crystal, space group, method, result, measured
S3 Te1 Zn4, P-43m, HSE06+D3, "calculated smallest direct band-gap energy Eg,dir 2.32 eV; calculated Eg (with SOC) 2.17 eV; D_calc 4.76 g/cm³; energy above the convex hull of competing phases 51 meV per atom", -
α-Zr2N2S, -, HSE, "calculated smallest direct band-gap energy Eg,dir 2.62 eV; calculated Eg (with SOC) 1.43 eV", "Zr2N2S (P63/mmc): optical gap = 2.9 eV (film, nanostructure, 99 nm, ellipsometry)"